Calculations on TmVO4 (space group I41/amd) (+1% uniaxial strain along [110]) with PET-OMat-S (machine-learned potential) yield an atomic volume of 13 Å3/atom. When unstrained TmVO4 (I41/amd) is measured, the volume is 12.66 Å³/atom (diffraction).
With DFT-LDA, we obtain for Ag3InS2 (space group Ibam, no. 72) a m_h* (harmonic average over directions) of 0.176 m_0.
With r2SCAN meta-GGA, we obtain for a 2D sheet of VFeI6 an E_vac − E_F of 5.7 eV.
With DFT (PBE), we obtain for HgZn3S4 (space group P3m1, no. 156) (+0.75% (0001) biaxial strain) a lattice parameter a of 3.958 Å, a lattice parameter c of 12.95 Å, a ρ of 4.960 g/cm3, an average nearest-neighbor distance ⟨d_NN⟩ of 2.385 Å, a shortest S–X distance (X in the first shell) of 2.349 Å and a d_max from S to its first coordination shell of 2.552 Å.
Calculations on KLaTi2O6 (space group Amm2, no. 38) (constrained to the KLaZr2O6 lattice) with DFT (PBEsol) yield an electron band mass of 1.98 m_0.
Calculations on Ba3Sn2 (space group P43212, no. 96) (uniaxially strained by -1.5% along [001]) with r2SCAN meta-GGA yield an elastic strain energy of 1.497 meV/atom, a stress along the uniaxial loading direction (positive for tension) of -0.735 GPa and a m_h* (harmonic average over directions) of 0.823 m_0.
With PET-MAD-S 1.6 (machine-learned potential), we obtain for NaTl-type LiGa a polycrystalline longitudinal sound velocity of 4.809 km s⁻¹, a transverse elastic wave velocity in the polycrystal of 2.988 km s⁻¹ and a Debye temperature (elastic) of 399.8 K.
Calculations on MgGe2ZrO5 (space group P3m1, no. 156) with r2SCAN+rVV10 yield an atomic volume of 15 Å3/atom.
With EAM (force field), we obtain for PtNiCo3 (space group P3m1, no. 156) a K_0 of 181 GPa.
With DFT (PBEsol), we obtain for Sn3C2Ge (space group P3m1, no. 156) (-2.4% (0001) biaxial strain) a lattice parameter a of 3.659 Å, a lattice parameter c of 19.68 Å, a ρ of 6.590 g/cm3, an average nearest-neighbor distance ⟨d_NN⟩ of 2.257 Å, a shortest C–X distance (X in the first shell) of 2.186 Å and a d_max from C to its first coordination shell of 2.221 Å.
Calculations on Sc5InN6 (space group C2/m, no. 12) with DFT-LDA yield a m_h* (harmonic average over directions) of 0.566 m_0.
Calculations on SrAl2TiO6 (space group R32, no. 155) with DFT (PBEsol) (remark: doubtful: it includes the strain energy of another functional's geometry) yield a formation energy per atom of -2.9 eV/atom.
Calculations on TlScTi2S6 (space group Pmm2) with PET-OMat-S (machine-learned potential) yield an atomic volume of 22 Å3/atom.
With DFT-LDA, we obtain for Sn4Hf3GeN8 (space group Pm) a shortest Sn–X distance (X in the first shell) of 2.174 Å and a d_max from Sn to its first coordination shell of 2.265 Å.
Calculations on Ba3SrH6N2Se12 (space group P-6, no. 174) (2 GPa) with PET-OMAD-S+D3(BJ) (machine-learned potential) yield an atomic volume of 20 Å3/atom.
Calculations on a 2D sheet of GaTe with DFT-LDA yield an electron band mass of 0.26 m_0.